First-principles data

| compound | space group | case | theory | remark | result | experiment |
|---|---|---|---|---|---|---|
| Au2Sn3 | R-3c | (10-11) surface, 5.9 Å film | r2SCAN+SOC | - | density of states within about 0.2 eV of the Fermi energy 0.467 states/eV per atom | - |
| YAuO(100) surface | P4/nmm, #129 | slab thickness = 3.8 Å | MACE-MPA-0 (machine-learned potential) | - | surface formation energy 0.71 J/m^2 | - |
| CaLa4N4 | I4/m, #87 | - | LDA | doubtful: it includes the strain energy of another functional's geometry | formation energy from the elements -1.37 eV atom⁻¹ | - |
| SrAu3Ag2 | P6/mmm, #191 | neutral Ag-on-Au antisite, relative to the pure elements, supercell of 36 atoms | HSE06 | doubtful: it includes the strain energy of another functional's geometry | formation enthalpy 0.30 eV | - |
| Cd2Hg3Zn2Te7 | P1, #1 | - | HSE06 | - | calculated maximum bandgap in the neighbourhood of the Fermi energy 0.892 eV; calculated gap between the highest occupied and lowest unoccupied levels 0.892 eV | - |
| SrCa3Si2 | Pmc2_1, #26 | - | HSE06 | - | formation energy from the elements -0.47 eV atom⁻¹ | - |
| ScCuSSe(001) surface | C2/m, #12 | slab thickness = 11.7 Å | HSE06 | - | calculated electronic band gap 2.02 eV | - |
| Sr2CaPd4Sb3 | P-4m2, #115 | neutral Sb vacancy (5-fold site), relative to the pure elements, supercell of 30 atoms | HSE06 | doubtful: it includes the strain energy of another functional's geometry | formation enthalpy 2.75 eV | - |
| LaAu2ZnGa(100) surface | I-4m2, #119 | slab thickness = 4.3 Å | PBEsol | - | surface formation energy 1.18 J/m^2 | - |
| PdNiGe | P4/nmm | - | HSE06 | - | density of states within about 0.4 eV of the Fermi energy 0.141 states/eV per atom | - |
| Hf3RhCo2Al3 | P-62m, #189 | - | r2SCAN | - | lattice constant a 6.965 Å; c 3.374 Å; calculated density 9.807 g cm⁻³; average nearest-neighbor distance ⟨d_NN⟩ 2.584 Å; minimum distance between any two atoms 2.493 Å | - |
| LaCuAuGe2(100) surface | I-4m2, #119 | slab thickness = 10.7 Å | r2SCAN | - | surface formation energy 1.24 J/m^2 | - |
| Ta5BGe3 | P63/mcm | neutral Ta vacancy (17-fold site), 36-atom cell, from the pure elements | HSE06 | doubtful: it includes the strain energy of another functional's geometry | formation enthalpy 2.33 eV | - |
| Cr4BC | Fdd2, #43 | - | revTPSS | doubtful: it includes the strain energy of another functional's geometry | E_mix (ref. Cr2B and Cr2C, both Fddd) -18.98 meV atom⁻¹ | - |
| Y6PtIn2 | P-62m, #189 | neutral O in an interstitial position, relative to the pure elements, supercell of 27 atoms | PBEsol | - | formation enthalpy -5.71 eV | - |
| KRhSe2 | P-3m1, #164 | - | HSEsol | - | calculated minimum direct energy gap 2.060 eV | - |
| Mg5Pt4Zn4 | P-1, #2 | neutral Pt vacancy, 26-atom supercell | r2SCAN | - | density of states within about 0.4 eV of the Fermi energy 0.289 states/eV per atom | - |
| PbSi2C3 | P3m1 | - | rSCAN | - | calculated maximum bandgap in the neighbourhood of the Fermi energy 0.313 eV; calculated gap between the highest occupied and lowest unoccupied levels 0.313 eV | - |
| VZn3Pt5 | Imm2, #44 | - | MS-B86bl | doubtful: it includes the strain energy of another functional's geometry | E_mix (ref. VZn8 and VPt8, both I4/mmm) -231.5 meV atom⁻¹ | - |
| Ca6MgGa | C2/m, #12 | Li-for-Ga substitution, 1 out of 4 | PBEsol | - | lattice constant a 7.627 Å; lattice parameter b 7.631 Å; c 10.08 Å; average distance from the impurity site to the 8 nearest atoms 3.416 Å; change in average atomic volume 1.776 % | - |
| NpAsSe | P4/nmm, #129 | - | PBEsol | - | density of states within about 0.4 eV of the Fermi energy 1.929 states/eV per atom; spin polarization near the Fermi level 88.89 %; max. atomic spin moment m_s 3.333 μ_B | - |
| ScCr2W3 | Cm, #8 | - | PBEsol | - | volume per atom 14.7 Å³ per atom | - |
| hexagonal tungsten trioxide | P6/mmm, #191 | - | r2SCANh | - | calculated maximum bandgap in the neighbourhood of the Fermi energy 1.628 eV; calculated gap between the highest occupied and lowest unoccupied levels 1.628 eV | WO3 (P6/mmm): band gap = 2.81 eV (nanostructure, UV-vis diffuse reflectance) |
| CsAgS3(100) surface | C2/c, #15 | slab thickness = 11.2 Å | r2SCAN | - | average nearest-neighbor distance ⟨d_NN⟩ 2.429 Å; slab thickness between the outermost nuclei 10.39 Å; minimum distance between any two atoms 2.006 Å | - |
| BaVNiAs2 | I-4m2 | (100) surface, 4.0 Å film | PBEsol | - | surface formation energy 1.09 J/m^2 | - |
| Cs2NaScH6(110) surface | Fm-3m, #225 | slab thickness = 12.5 Å | r2SCAN | - | calculated minimum direct energy gap 3.094 eV | - |
| PtSi3As2 | P1 | Ge substituting for Si (site 1 of 6), 1 in 18 | HSE06 | doubtful: it includes the strain energy of another functional's geometry | energy of substitution 0.25 eV | - |
| D03 Fe3Ge | - | In-for-Fe substitution (next to 4 Fe and 4 Ge), x_In = 8.33% | r2SCAN | - | density of states within about 0.4 eV of the Fermi energy 0.638 states/eV per atom; spin polarization near the Fermi level -41.01 %; total spin magnetic moment of the cell 25.89 μ_B; max. atomic spin moment m_s 2.687 μ_B | - |
| Mo2Ru5 | R-3m | (10-11) surface, 9.3 Å film | EV93 | - | vacuum work function 3.87 eV | - |
| LaRh2Cu4 | I4/mmm, #139 | - | HSE12 | - | density of states within about 0.4 eV of the Fermi energy 0.532 states/eV per atom | - |
| BaSbO3 | R-3, #148 | - | SevenNet-0 (machine-learned potential) | - | formation energy from the elements -2.07 eV atom⁻¹ | - |
| W2Al(11-20) surface | P-3m1, #164 | slab thickness = 8.9 Å | PBEsol | - | surface formation energy 2.71 J/m^2 | - |